* Zr2CO (R-3m): DFT-LDA formation enthalpy -2.1 eV atom⁻¹
* AlSb (Cm), initial symmetry: Cm (No. 8): DFT-LDA N(E) within ~0.2 eV of E_F 0.460 states/eV per atom
* ZrTaBa2O6 (P4/mmm), P = 7.5 GPa: GGA-PBEsol N(E) within ~0.2 eV of E_F 0.177 states/eV per atom
* K2TaBiO6 (Fm-3m): GW (G₀W₀@PBE) calculated electronic band gap 1.9 eV
* Sn2ZnNi (P-3m1), -2% (0001) biaxial strain: r2SCAN meta-GGA calculated electronic band gap 0.0 eV
* In6Se5S, two-dimensional structure, -2% uniaxial strain along the shortest lattice vector: r²SCAN+D3(BJ) conduction band minimum below the vacuum level 4.2 eV
* Sn2GeSiO8 (Cmmm): GGA-PBEsol (remark: doubtful: it includes the strain energy of another functional's geometry) formation enthalpy -1.9 eV atom⁻¹
* BC2N (P222_1): PET-MAD-S 1.6+D3(BJ) (machine-learned potential) volume per atom 6 Å3/atom
* Ta2O5 (Pmm2), +0.5% uniaxial deformation along [001]: vdW-DF-C09 calculated electronic band gap 1.9 eV; vs expt.: unstrained Ta2O5 (Amm2): band gap 4.0 eV (powder, diffuse reflectance)
* AlScY6N8 (C2/m): PET-OMat-S (machine-learned potential) VRH shear modulus G 104.1 GPa, E_VRH 257.0 GPa, Voigt-Reuss-Hill Poisson ratio ν_VRH 0.235, longitudinal wave velocity of the polycrystalline aggregate 7.401 km/s, transverse acoustic velocity v_T in polycrystalline form 4.357 km/s, Θ_D (elastic) 602.5 K
* WS3 (P6/mmm): rev-vdW-DF2 (remark: doubtful) N(E) within ~0.4 eV of E_F 0.548 states/eV per atom
* InAlN2 (Cm): HSE06@PBE calculated electronic band gap 2.3 eV; vs expt.: Al0.5In0.5N (alloy, wurtzite, P63mc): optical gap 2.56 eV (film, sputtered on sapphire, degenerate n-type 10^20-10^21 cm-3, Burstein-Moss shifted)
* TaSiC2 (P6_3mc), P = 3 GPa: r2SCAN meta-GGA density of states at the Fermi energy 0.329 states/eV per atom
* Cd3SnSe2Te2 (P4mm), +1.6% uniaxial deformation along [110]: rev-vdW-DF2 unit cell dimension a 4.251 angstrom, lattice parameter c 11.89 angstrom, density ρ 6.720 g/cm^3, mean nearest-neighbour (NN) spacing 2.879 angstrom, distance from selenium to the closest atom in its first coordination shell 2.822 angstrom, distance from Se to its farthest first-shell neighbor 3.035 angstrom
* InScSi2O7 (C2/m): GGA-PBEsol CBM effective mass 0.49 m0
* GeO2 (C222_1): MACE-MPA-0 (machine-learned potential) volume per atom 17 Å3/atom; vs expt.: GeO2 (P42/mnm): volume 9.23 Å³/atom (diffraction)
* Zr2SiN4 (Imma): PET-OMat-S (machine-learned potential) (remark: without LO-TO splitting) highest optical phonon frequency at Γ 821 cm^-1
* TiHfN (Cmmm), -3% biaxial strain parallel to (100), zero out-of-plane strain: optB88-vdW N(E) within ~0.2 eV of E_F 0.441 states/eV per atom, strain-induced change in total energy 43.69 meV/atom, mean in-plane stress σ_∥ (positive = tensile) -18.27 GPa
* Ru3Ta (Pm-3m): GGA-PBEsol C44 189.2 GPa, Voigt-Reuss-Hill Poisson ratio ν_VRH 0.298, longitudinal wave velocity of the polycrystalline aggregate 5.956 km/s, transverse acoustic velocity v_T in polycrystalline form 3.193 km/s, Θ_D (elastic) 437.2 K
* NiAgCo (P3m1), uniaxial ε_[0001] = -2.25%, ε_⊥ = 0: GGA-PBEsol (remark: doubtful) N(E) within ~0.4 eV of E_F 1.072 states/eV per atom, largest local magnetic moment (spin contribution) 1.798 μ_B, strain-induced change in total energy 6.460 meV/atom, stress along the uniaxial loading direction (positive for tension) -6.992 GPa
* Ga3TeS2, two-dimensional structure, ΔL/L_0 = +3% along the in-plane direction orthogonal to a shortest lattice vector, other dimensions clamped: HSE06@PBE calculated electronic band gap 2.1 eV
* Hg2MgN2 (P-3m1): r2SCAN meta-GGA N(E) within ~0.2 eV of E_F 0.374 states/eV per atom
* HgY (Pm-3m): GGA-PBEsol volume per atom 25 Å3/atom; vs expt.: volume 24.96 Å³/atom (diffraction)
* PbRbI2Br (Pmmm): PBE0@PBE calculated E_g^dir 3.576 eV